According to PBEsol, the (001) facet of ordered Mg<sub>0.6</sub>Zn<sub>0.4</sub>O (Immm, orthorhombic) (d<sub>slab</sub> = 22.5 Å) has a mean distance to the nearest neighbour of 2.084 Å, a distance between the film's outermost nuclei of 20.98 Å and a shortest distance between two atoms of 1.999 Å. According to r2SCAN+D3(BJ), a sheet of S<sub>2</sub>SeSn<sub>2</sub>Te (remark: doubtful) has a work function of 4.92 eV. At the RPBE level, hcp cobalt (P6<sub>3</sub>/mmc, hexagonal) shows a computed band gap of 0.00 eV. Measurements on it find a band gap of 0 eV (a metal, no gap). According to PBEsol, the (110) facet of C<sub>2</sub>TiV (P4/mmm, tetragonal) (d<sub>slab</sub> = 12.6 Å) has a surface energy of 1.55 J/m2. According to r2SCAN+D4, a neutral S vacancy in Ag2GaAlS4 (I-4) (32-atom cell) has a computed widest gap near the Fermi level of 1.567 eV and a computed gap between filled and empty levels of 1.567 eV. According to SevenNet-l3i5 (machine-learned potential), Ag<sub>2</sub>Al<sub>3</sub>Co<sub>2</sub> (Cm, monoclinic) (remark: without LO-TO splitting) has a top optical phonon of 398 cm-1. At the PBEsol level, the (110) facet of Al<sub>2</sub>CuMn (P4/mmm, tetragonal) (d<sub>slab</sub> = 7.9 Å) shows a work function of 4.66 eV. According to vdW-DF-C09, a sheet of Mo<sub>3</sub>Se<sub>8</sub>Ta (Cm, monoclinic) (1L) (remark: doubtful: it includes the strain energy of another functional's geometry) has an energy of formation of -0.59 eV/atom. At the PBEsol level, a gallium substitutional on zinc (site 1 of 3) in Hg<sub>2</sub>S<sub>2</sub>Te<sub>3</sub>Zn<sub>3</sub> (Cm, monoclinic) (substitution level 1/9) shows a computed gap between filled and empty levels of 0.000 eV. At the PBE level, MnSbS2Br (C2/m) shows a net moment of 1.00 μB/atom. According to r2SCAN+D3(BJ), HfPt<sub>3</sub>Se<sub>4</sub>Te<sub>4</sub> (P3, trigonal) (remark: doubtful) has a lattice constant c of 5.814 Å. At the r2SCAN level, a neutral Si vacancy (site 7 of 8) in HfTi7Si8 (Pm) (32-atom cell, from the pure elements) shows a defect formation energy of 2.74 eV. According to MACE-MPA-0+D3(BJ) (machine-learned potential), ordered BiBr<sub>1.5</sub>I<sub>1.5</sub> (Cm, monoclinic) has a lowest optical phonon at the zone centre (negative if imaginary) of 32.32 cm⁻¹. At the PBEsol level, a carbon substitutional on nitrogen (site 2 of 8) in ordered Ge<sub>2.5</sub>Si<sub>0.5</sub>N<sub>4</sub> (Pm, monoclinic) (substitution level 1/16) shows a lattice constant a of 8.036 Å, a lattice constant b of 3.047 Å, a lattice constant c of 8.047 Å, a mean distance from the doped site to its 3 nearest neighbours of 1.891 Å and a change in volume per atom of 1.199 %. According to LDA, the (100) facet of ordered Ga<sub>0.5</sub>Al<sub>0.5</sub>P (Pmn2<sub>1</sub>, orthorhombic) (d<sub>slab</sub> = 7.7 Å) has a surface energy of 0.93 J/m2. At the PBE level, a gallium substitutional on lead (site 2 of 2) in ordered PbGe<sub>2.5</sub>Si<sub>2.5</sub> (P3m1, trigonal) (substitution level 1/6) shows a density of states within about 0.4 eV of the Fermi level of 0.090 states/eV per atom. At the LDA level, a sheet of ordered CuS<sub>0.5</sub>Te<sub>0.5</sub> (P4mm, tetragonal) (1L) (remark: doubtful) shows a work function of 6.25 eV. At the PBEsol level, a (100) slab of Ti₂Pt₂AlAs (Pmn2₁) (5.8 Å thick layer) shows a mean distance to the nearest neighbour of 2.518 Å and a shortest distance between two atoms of 2.432 Å. At the PBEsol level, ordered InP<sub>0.8</sub>Sb<sub>0.2</sub> (I-4m2, tetragonal) shows a shear modulus (Hill average) of 28.00 GPa, a Young's modulus (Hill average) of 72.69 GPa, an elastic constant C11 of 104.1 GPa, an elastic constant C12 of 30.04 GPa, an elastic constant C13 of 47.07 GPa and an elastic constant C33 of 83.41 GPa. According to PBEsol, a neutral bismuth vacancy in Bi<sub>2</sub>CaMg<sub>2</sub> (P-3m1, trigonal) (calculated in a cell of 30 atoms) (remark: doubtful) has a net spin moment of the cell of 0.337 μB and a largest spin moment on one atom of 0.010 μB. At the PBEsol level, the (100) facet of PtSi<sub>2</sub>Zr (Pmn2<sub>1</sub>, orthorhombic) (d<sub>slab</sub> = 4.1 Å) shows a work function of 4.53 eV. At the r2SCAN level, the (110) facet of GaNi<sub>2</sub>Zn (P4/mmm, tetragonal) (d<sub>slab</sub> = 8.1 Å) shows a work function of 4.81 eV. At the PBE level, the (11-20) surface of SrAl2Si2 (P-3m1) (4.2 Å film) shows a computed band gap of 0.69 eV. According to PBE+D3(BJ), a sheet of SSeTi (P-3m1, trigonal) (3-layer stack) has a cleavage energy of 0.52 J/m2. According to rev-vdW-DF2, Ti4Si3Ge (P2/m) has a density of states within about 0.4 eV of the Fermi level of 0.637 states/eV per atom. At the PBEsol level, Na<sub>5</sub>NiO<sub>2</sub>S (P4/mmm, tetragonal) shows a lattice constant a of 4.555 Å and a lattice constant c of 7.993 Å. Experiment gives it a = 4.582, c = 8.141 Å (diffraction). At the PBE level, the (10-10) surface of MgZnO2 (R-3m) (3.5 Å film) shows a computed band gap of 1.46 eV. When Mg0.5Zn0.5O (alloy) is measured, the band gap is 4.5 eV (film). According to r2SCAN, a neutral Ti vacancy in β-Ti3Au (Pm-3n) (32-atom cell) has a mean outward shift of the defect site's first shell of neighbours of -0.022 Å and a largest shift of a host atom of 0.248 Å. At the r2SCAN level, a neutral Sn interstitial in Cd2SnSe3 (P-3m1) (24-atom cell) shows a density of states within about 0.4 eV of the Fermi level of 0.237 states/eV per atom. According to PBEsol, a lanthanum substitutional on barium (site 3 of 3) in Ba<sub>4</sub>O<sub>9</sub>Ta<sub>2</sub> (P6<sub>3</sub>/m, hexagonal) (substitution level 1/8) (remark: doubtful) has a substitution energy of -0.21 eV. According to r2SCAN+rVV10, a tin substitutional on indium (site 2 of 3) in AlAs<sub>4</sub>In<sub>5</sub>P<sub>2</sub> (Pmm2, orthorhombic) (substitution level 1/10) (remark: doubtful: it includes the strain energy of another functional's geometry) has a substitution energy of 1.18 eV. At the LDA level, the (001) facet of bismuth phosphate (BiPO<sub>4</sub>) (Cmcm, orthorhombic) (d<sub>slab</sub> = 14.4 Å) shows an electron affinity of 3.76 eV.